First-principles data

## orthorhombic BaRh2Se4 (space group Pmmn)
r²SCAN+rVV10 results
average volume per atom: 25.1 Å³/atom

## Sr3GeO5 (space group P4/ncc)
r2SCAN meta-GGA results
shear modulus μ: 43 GPa
Young's modulus E: 101 GPa

## trigonal Zr4N5Te (space group P-3m1)
r2SCAN meta-GGA results
ρ: 6.27 g/cc
energy relative to competing phases: 107 meV atom⁻¹
E_coh: 6.47 eV/atom
DOS at the Fermi level: 0.15 per eV per atom

## tetragonal Mg4Cd10SiTe16 (space group I-42m)
r²SCAN+rVV10 results
K_0: 34 GPa

## triclinic NaLi2VSi4O12 (space group P-1)
r2SCAN meta-GGA results
magnetic moment per atom: 0.00 μB/atom

## TiTaC2 (space group R-3m)
r2SCAN meta-GGA results
magnetic moment per atom: 0.00 μB/atom

## tetragonal Na4CaCr3O12 (space group I-42d)
r2SCAN meta-GGA results
ρ: 2.96 g/cc
E_coh: 4.69 eV/atom

## rhombohedral Fe8TiO14 (space group R3), gap: own, wavelength: 589, thickness: 500
r²SCAN+U with independent particles and r²SCAN+U's gap results
polarization anisotropy of the absorption onset: 0.01 eV
α(589 nm): 0.00 per μm
photovoltaic efficiency limit for an absorber thickness of 500 nm: 12.1 %
independent-particle electronic dielectric constant: 6.28

## rhombohedral TaW2Mo2 (12-35) surface (space group R-3m)
r2SCAN meta-GGA results
work function Φ: 4.09 eV

## Ba2Gd5Sb3Te4 (space group I4/mmm)
r2SCAN meta-GGA results
magnetic moment per atom: 0.00 μB/atom

## tetragonal PrCuAl3 (110) surface (space group I4mm)
r2SCAN meta-GGA results
surface energy: 1.47 J/m^2

## KTh2Sb3 (space group P-3m1)
r²SCAN+rVV10 results
ρ: 6.68 g/cc
E_coh: 4.61 eV/atom

## monoclinic Al13TiO7N9 (space group Pm)
r2SCAN meta-GGA results
E_form: -2.20 eV/atom

## rhombohedral scandium sesquitelluride (space group R-3c)
r²SCAN+rVV10 results
shear modulus μ: 27 GPa
Young's modulus E: 69 GPa

## monoclinic (NH4)8(BrO4)(IO4)7 (space group C2)
HSE06+D3 results
E_form: -0.36 eV/atom

## rhombohedral Tc3GeAs6 (space group R-3m)
r²SCAN+rVV10 results
K_0: 167 GPa

## cubic Mg3WN4 (100) surface (space group I-43m), slab: large
the study of adsorption in HSE06+D4 (starting from r²SCAN's structures) results
energy change on hydrogen adsorption using the HSE06 hybrid functional with Grimme's D4 dispersion: 0.02 eV

## Ti12V2Mo2N15 (space group Immm)
r2SCAN meta-GGA results
E_form: -1.67 eV/atom

## 2H-tungsten sulfide selenide, start: r²SCAN
GW (G0W0 from r²SCAN) results
calculated band gap E_g: 1.66 eV
measured: WSeS (P3m1): optical gap 1.89 eV (film, 1 layer, 4 K, reflectance contrast and photoluminescence)

## triclinic SrSn3O7 (space group P-1)
r2SCAN meta-GGA results
shear modulus μ: 83 GPa
Young's modulus E: 211 GPa

## tetragonal Pd5Be4P (001) surface (space group P4/mmm)
RPBE results
adsorption energy of atomic hydrogen at the GGA-RPBE level: -0.26 eV
adsorption energy of atomic sulfur at the GGA-RPBE level: -0.45 eV
hydrogen adsorption energy minus sulfur adsorption energy calculated with the RPBE functional: 0.19 eV

## ZnAl2As2Te (space group Pca21)
HSE06 hybrid DFT results
valence band complexity factor N_v*K* from HSE06: 0.8
smallest principal hole effective mass (HSE06): 0.48 m_0
largest principal hole effective mass (HSE06): 1.04 m_0
smallest HSE06 direct gap between the top two valence bands near the band edge: 0.06 eV
assured N_v*K* for holes (HSE06): 0.8
assured hole density-of-states effective mass (HSE06): 0.53 m_0

## Pd11Ag24Te (space group Cm)
r2SCAN meta-GGA results
shear modulus μ: 36 GPa
Young's modulus E: 97 GPa

## orthorhombic aluminum oxide iodide (120) surface (space group Pca21)
r²SCAN+rVV10 results
surface energy: 0.24 J/m^2